DFT results

GeSi2 (P-3m1), +2% biaxial strain in the (0001) plane, other dimensions held / GW (G₀W₀@PBEsol) / computed band gap 0.81 eV
tetragonal PdO (P4_2/mmc) / PBE / elastic constant C44 28.34 GPa / Poisson's ratio (Hill average) 0.396 / longitudinal speed of sound in a polycrystal 5.111 km/s / transverse speed of sound in a polycrystal 2.117 km/s / elastic Debye temperature 303.7 K
Ba2MgBr6 (P-3m1) / HSE06@PBE / computed band gap 3.72 eV
NbZrV2Si4 (Pmm2), at 12 GPa / r²SCAN / computed band gap 0.00 eV
LiTlCl3 (Fm-3m) / rSCAN / formation energy -1.06 eV/atom
wolframite-type ScTaO4 (P2/c), ε_[100] = -0.5%, uniaxial / PBE / longest distance from Sc to its first shell of neighbours 2.189 Å / mean transverse strain 0.192 %
Nb2CN (Pmm2), (100) in-plane biaxial strain of +2%, no out-of-plane cell relaxation / SevenNet-l3i5 (machine-learned potential) / lowest optical phonon at the zone centre (negative if imaginary) 138.6 cm⁻¹
Ca2SnO4 (Pbam) / PBE / volume 13.5 Å³/atom; vs observed: volume 13.02 Å³/atom (diffraction)
MnTaC2 (Amm2), in the MnVC2 lattice / PW91 / net magnetic moment 0.14 μB/atom
SrCr2F8 (C2/m) / r²SCAN / largest spin moment on one atom 2.860 μB
BaSrTi2O6 (Cm), ε_[100] = +1%, uniaxial / rigid-ion Morse (force field) (remark: doubtful) / volume 12.5 Å³/atom
Mg2Zn2SeTe3 (Pmm2), [001]–[010] shear strain: +1.8% / PBE0@PBE / computed smallest direct gap 2.748 eV
Ba2ZrTiO6 (P4mm), biaxially strained by -3.6% in the (001) plane / PBE / volume 14.3 Å³/atom
CeAgSb2 (P4/nmm) / SevenNet-l3i5 (machine-learned potential) / volume 25.5 Å³/atom; vs observed: volume 25.53 Å³/atom (diffraction)
WV2 (Fd-3m), in the TaV2 lattice / PET-OMAD-S (machine-learned potential) / longitudinal speed of sound in a polycrystal 5.072 km/s / transverse speed of sound in a polycrystal 2.537 km/s / elastic Debye temperature 346.7 K
RbSn2P3O12 (R-3), +1.6% uniaxial strain along [0001], other dimensions held / r²SCAN / mean distance to the nearest neighbour 1.665 Å / shortest distance from Sn to its first shell of neighbours 2.032 Å / longest distance from Sn to its first shell of neighbours 2.051 Å